formula  symmetry  system  functional  remark  result  experimental value
zirconium trisulfide (ZrS3)  #63  +0.5% [001] uniaxial strain  rev-vdW-DF2  -  calculated energy band gap 0.96 eV  unstrained ZrS3 (P21/m): band gap 2.0 eV (roughly, at an unstated temperature)
Pb2Sn2HgS5  #8  Cm-ordered, unlike-pair fraction 38%  DFT-PBEsol  -  volume 24.5 Å^3/atom  -
Mn4Fe3Ni  #139  -  MEAM (force field)  -  B0 155 GPa  -
In4Al2P5As  #156  -  evGW@r²SCAN  -  calculated direct band gap 1.683 eV  -
CuCo4Ni3  C2/m  -  SevenNet-l3i5 (machine-learned potential)  -  volume 10.9 Å^3/atom  -
1T-NbS2  P-3m1  -  rVV10  -  ΔEf -1.15 eV/atom  NbS2 (phase not stated): formation enthalpy -356 kJ/mol (298.15 K)
Ta2Mo4C3  #12  C2/m-ordered, unlike-pair fraction 39%  PET-OMat-S (machine-learned potential)  -  volume 13.1 Å^3/atom  -
SrPtGe2  #166  -  DFT (r2SCAN)  -  volume 21.9 Å^3/atom  -
MnRu2Ga  #166  +1.5% (10-10) biaxial strain  PET-OMat-S (machine-learned potential)  -  volume 13.7 Å^3/atom  -
CaTcF6  #149  -  PET-MAD-S 1.6 (machine-learned potential)  -  minimum optical phonon frequency ω_min at the Γ point (imaginary modes negative) 65.79 cm⁻¹  -
PdPt6  R-3m  -  EAM (force field)  without LO-TO splitting  ω_max(Γ) 154 cm⁻¹  -
Fr3RbNa2BiAs  #156  -  DFT (r2SCAN)  -  theoretical density 4.891 g/cm³; average nearest-neighbor distance ⟨dNN⟩ 3.550 Å; length of lattice vector a 5.612 Å; cell length c 13.50 Å; average nearest-neighbor distance at the 11-coordinate Fr site 4.090 Å  -
Fe3Ir4Si  #139  -  DFT-PBEsol  not the ground state  DOS within ~0.2 eV of EF 1.104 states/eV per atom; spin polarization ratio near the Fermi energy -29.79 %; polycrystalline shear modulus in the Voigt-Reuss-Hill approximation 107.7 GPa; Hill-averaged Young's modulus 281.9 GPa; elastic stiffness c11 338.0 GPa; elastic stiffness c12 145.3 GPa  -
Pd5Li2Sb  #139  at the lattice parameters of Pd5Cu2Sb  DFT-PBEsol  -  average nearest-neighbor distance ⟨dNN⟩ 2.628 Å; average nearest-neighbor distance at the 12-coordinate Li site 2.671 Å  -
SnBr2I2  C2/c  at 1.5 GPa  HSE06+D3(BJ)  -  calculated direct band gap 2.880 eV  -
Cd2Sn2PSb3  #5  -  DFT-PBEsol  -  volume 31.7 Å^3/atom  -